| crystal | symmetry | system | functional | cell volume per atom [Å³/atom] | measured |
|---|---|---|---|---|---|
| L11 CuNi | - | - | DFT-LDA | 10.4 | - |
| hexagonal Sn2AgAu | P-6m2 | - | PET-OMat-S (machine-learned potential) | 24.0 | - |
| rhombohedral AlRu8Ti3 | R3m | - | GGA-PBEsol | 14.8 | - |
| zinc-blende ZnSe | - | - | PET-OMat-S+D3(BJ) (machine-learned potential) | 22.7 | volume = 22.76 Å³/atom (diffraction) |
| cubic barium zirconate | Pm-3m | initial symmetry P4mm | SevenNet-0 (machine-learned potential) | 15.4 | volume = 14.73 Å³/atom (diffraction) |
| monoclinic MoW2Ge3Si3 | Cm | uniaxially strained by -1.5% along [001] | GGA-PBEsol | 14.0 | - |
| tetragonal NiBa3P2O | P4/mmm | - | PET-OMat-S (machine-learned potential) | 30.1 | - |
| trigonal HgCdS2 | P3m1 | - | DFT-LDA | 24.2 | - |
| face-centered cubic platinum | - | - | GGA-PBE | 15.6 | volume = 15.08 Å³/atom (diffraction) |
| orthorhombic Ti2ZrHfS8 | Pmm2 | - | GGA-PBEsol | 22.2 | - |
| orthorhombic GeTi2O6 | C222 | - | rigid-ion Morse (force field) | 18.5 | - |
| β-gallium nitride | - | at 6 GPa | GGA-PBE | 11.5 | GaN (P63mc) at ambient pressure: volume = 11.52 Å³/atom (diffraction) |